At the PET-OMat-S (machine-learned potential) level, the (100) surface of O'3-NaNiO2 (C2/m) (5.0 Å film) shows a surface energy γ of 1.06 J/m².
According to PET-OMat-S (machine-learned potential), Zr₄AsN₂S (#187) has a second-order elastic constant C44 of 125.9 GPa, an isotropic Poisson ratio (VRH) of 0.252, a longitudinal acoustic velocity (polycrystalline average) of 6.656 km s⁻¹, an isotropic aggregate VS of 3.835 km s⁻¹ and a Debye temperature (elastic) of 508.3 K.
At the HSE06 hybrid DFT level, PtRaBr₃Cl₃ (#8) shows an alloy formation enthalpy from the R3̄m parent compounds RaPtCl₆ and RaPtBr₆ of 3.786 meV atom⁻¹.
According to HISS+SOC, the (110) surface of Pb4SnSe5 (C2/m) (8.1 Å film) has a calculated E_gap of 1.36 eV.
At the MACE-MPA-0 (machine-learned potential) level, Ag₃CsTe₂ (#12) (remark: doubtful: it relaxed to a cell whose proportions differ from the given one's by over 8%) shows a second-order elastic constant C44 of 9.56 GPa, an isotropic Poisson ratio (VRH) of 0.284, a longitudinal acoustic velocity (polycrystalline average) of 2.055 km s⁻¹, an isotropic aggregate VS of 1.128 km s⁻¹ and a Debye temperature (elastic) of 109.2 K.
According to r2SCAN meta-GGA, Co₈Ti₃Sc (#160) has a calculated E_gap of 0.00 eV.
At the r2SCAN meta-GGA level, La2Rh3Zn (P63/mmc) shows an a-axis lattice constant of 5.650 Å, a lattice parameter c of 8.226 Å, a D_calc of 9.519 g cm⁻³, a mean nearest-neighbour distance of 2.751 Å and a minimum interatomic distance of 2.611 Å.
According to DFT (PBEsol), PdIrGe(100) surface (#129) (5.8 Å film) has a calculated E_gap of 0.00 eV.
At the HSE06 hybrid DFT level, AlB2-type chromium diboride(101̄1) surface (#191) (9.6 Å film) shows a calculated E_gap of 0.00 eV. When bulk CrB2 (P6/mmm) is measured, the band gap is 0 eV (a metal, no gap).
At the r2SCAN meta-GGA level, a neutral Hg-on-S antisite (next to 3 Cd and 1 Hg) in Cd7HgS2Se6 (P3m1) (32-atom cell) shows a mean outward relaxation of the nearest neighbours around the defect of 0.230 Å and a largest displacement of a host atom of 0.581 Å.
According to DFT (PBEsol), substitutional Te on the Cu site (TeCu) in rhombohedral perovskite CuLaO₃ (1 in 8) (remark: doubtful) has a substitution energy of -2.25 eV.
At the r2SCAN meta-GGA level, InBi3S2SeTe3 (Imm2) shows a density of states within about 0.4 eV of the Fermi energy of 0.461 states/eV per atom.